DFT results

Sc2CrFeSi2 (P21/m), double counting: fixed, kelvin: 600 / PBEsol+DMFT at 600 K with a fixed double counting / magnetic-ion share of the DMFT DOS at the gap edge where that share is smaller (0 if gapless or if a wide band sets the gap) 0.0 %
ordered RuSn0.25Si0.75 (R3), without spin polarization / DFT (r2SCAN) / formation energy from the elements -0.42 eV atom⁻¹
Cs2SnF6 (P-3m1) / hybrid DFT (HSE06) / V/N 20.2 Å³/atom
MnScTiO4 (C2/c), transition: Néel / r²SCAN+U fit to orders / θCW (fit to energies of magnetic configurations) -51 K
PbO (Ibam) / hybrid DFT (HSE06) / calculated energy gap 2.97 eV [measured: PbO (tetragonal alpha-PbO (litharge), P4/nmm): band gap 1.8 eV (single crystal, reflectivity)]
MnInCl3 (Pm-3m) / r²SCAN+U fit to orders / spin-wave bandwidth from exchange constants fitted to magnetic orderings 16 meV / θCW (fit to energies of magnetic configurations) -189 K / magnon velocity vm by energy-mapping analysis 6.9 km/s / mean-field Néel temperature T_N from energy mapping 153 K
LiLaC4 (P4/mmm) / DFT (r2SCAN) / V/N 17.1 Å³/atom
Fe2O(PO4) (C2/c) / a study of an altermagnet's splitting in HSE06 (with r²SCAN+U's k-mesh correction) (remark: from a coarse k-mesh) / HSE06 mean altermagnetic band splitting 0.304 eV
Ca2BC2N2(CN) (Cm) / DFT (r2SCAN) / magnetic moment 0.00 μ_B/atom
FrAlHBr3 (P21/c) / HSE06+D3 / calculated smallest valence-to-conduction band separation at the same k-point 6.20 eV / calculated band-gap energy (incl. SOC) 5.95 eV / decomposition energy ΔEd (compound minus competing phases) 12 meV/atom
PbSeO4 (P2_1/c) / hybrid DFT (HSE06) / calculated energy gap 5.13 eV [measured: band gap 4.3 eV (powder, diffuse reflectance)]
KSb(BF4)F3 (P6_3) / DFT (PBE) / V/N 19.2 Å³/atom